LaAuInGe2 (space group I-4m2); HSE12; computed band gap: 0.00 eV
VInF3 (space group Pm-3m), -1% biaxial strain in the (111) plane; PBEsol+U; computed band gap: 1.23 eV
CaPdSi (space group P4/nmm); LDA; computed band gap: 0.00 eV
Si5CGe4 (space group R3m), -1% uniaxial strain along [0001]; WC; computed band gap: 0.00 eV
Y2Sc2AlN5 (space group R3m), -2% uniaxial strain along [1-100]; CAM-B3LYP+SOC; computed band gap: 3.91 eV
BaPd2P2 (space group P4/mmm), on the lattice of CaPd2P2; r2SCAN; computed band gap: 0.00 eV
CuGa3As2Te2 (space group P-4m2), -0.5% biaxial strain in the (110) plane; LDA (remark: doubtful: the gap is so narrow that the bands may be crossed or inverted); computed band gap: 0.05 eV
ZnGaSnBi2Sb (space group Imm2); LDA; computed band gap: 0.00 eV
Cu2Al (space group Fm-3m); HISS; computed band gap: 0.00 eV
Ga2AsSb (space group P-4m2), +1.5% biaxial strain in the (001) plane; WC; computed band gap: 0.00 eV [expt.: unstrained GaAs0.5Sb0.5 (alloy, F-43m): band gap 0.81 eV]
Ag4Al4S5O3 (space group P1); PBEsol; computed band gap: 0.83 eV
HfRuIrAl (space group F-43m), +1% uniaxial strain along [111]; QSGW; computed band gap: 0.29 eV
Zr3S2SeTe3 (space group R3); HISS (remark: doubtful); computed band gap: 0.41 eV
bct Si (space group I4/mmm), at 2 GPa; GW (G0W0 from r2SCAN); computed band gap: 0.75 eV [expt.: Si (Fd-3m): band gap 1.14 eV (undoped)]
alpha-AlF3 (space group R-3c); r2SCAN; computed band gap: 9.10 eV [expt.: band gap 11.0 eV (approximate value)]
scheelite-type CaMoO4, +0.5% biaxial strain in the (110) plane; HSE06; computed band gap: 5.06 eV [expt.: unstrained CaMoO4 (tetragonal scheelite, I41/a): band gap 3.79 eV (powder, UV-vis diffuse reflectance)]
ZrSiC2 (space group P3m1), +2.4% biaxial strain in the (0001) plane; r2SCAN0; computed band gap: 2.42 eV
BeInAlSe4 (space group I-4); HSE06; computed band gap: 2.55 eV
Hf2SnGeO8 (space group Cmmm); HSE06; computed band gap: 3.71 eV
SnSi7 (space group Amm2), on the lattice of GeSi7; HSE06; computed band gap: 0.60 eV
NiPt (space group P4/mmm), on the lattice of RuPt; AM05; computed band gap: 0.00 eV [expt.: unstrained Pt0.5Ni0.5 (alloy, disordered fcc, Fm-3m): band gap 0 eV (a metal, no gap)]
Sc3NiZn2 (space group P4/mmm); HSE03; computed band gap: 0.00 eV
V4CrMn (space group P4/mmm); LDA (VWN); computed band gap: 0.00 eV
CdHgZn2Se4 (space group P3m1), at 6 GPa; AM05; computed band gap: 0.33 eV